Computed values

Compound & Symmetry & System & Functional & Result & lab value \\
\hline
C40H24S2 & P-1 & at 1 GPa & rVV10 & lattice constant a 7.174 Å; lattice constant b 8.385 Å; lattice constant c 11.67 Å; density 1.506 g/cm³; mean distance to the nearest neighbour 1.182 Å; shortest distance from C to its first shell of neighbours 1.085 Å & C40H24S2 (P-1): a = 7.505, b = 8.63, c = 11.651 Å (single crystal, 200 K, single-crystal X-ray diffraction, on the paper's own axes) \\
Ir₂O₆Sr & #162 & - & MACE-MPA-0 (machine-learned potential) & energy of formation -1.45 eV per atom & - \\
Be₂Cd₃S₅ & #44 & keeping the Cd₃Be₂Se₅ lattice & r²SCAN & elastic Debye temperature 288.6 K & - \\
AlCaIrTi & #129 & (110) plane strained biaxially by -1.5% & r²SCAN & lattice constant a 4.622 Å; lattice constant c 6.377 Å; density 7.490 g/cm³; mean distance to the nearest neighbour 2.740 Å; shortest distance from Ti to its first shell of neighbours 2.713 Å; longest distance from Ti to its first shell of neighbours 2.850 Å & - \\
4H-germanium & - & [112̄0], [11̄00] shear strain component = +4.5% & r²SCAN & mean distance to the nearest neighbour 2.437 Å; shortest distance from Ge to its first shell of neighbours 2.437 Å; longest distance from Ge to its first shell of neighbours 2.474 Å & - \\
CuO₂Tl & #194 & (0001) plane strained biaxially by -1.5% & r²SCAN & lattice constant a 3.425 Å; lattice constant c 11.85 Å; density 8.278 g/cm³; mean distance to the nearest neighbour 1.934 Å; shortest distance from O to its first shell of neighbours 1.818 Å; longest distance from O to its first shell of neighbours 1.818 Å & - \\
U2Ni2In & P4/mbm & +0.8% biaxial strain in the (001) plane & GGA-PBEsol & density of states within about 0.2 eV of the Fermi level 2.377 states/eV per atom; spin polarisation near the Fermi level 70.27 %; largest spin moment on one atom 1.019 μB & - \\
F₆Fr₂Pd & #225 & - & HSE & calculated smallest direct gap 4.764 eV; shear modulus (Hill average) 5.70 GPa; Young's modulus (Hill average) 15.21 GPa; elastic constant C11 23.18 GPa; elastic constant C12 11.20 GPa; elastic constant C44 5.52 GPa & - \\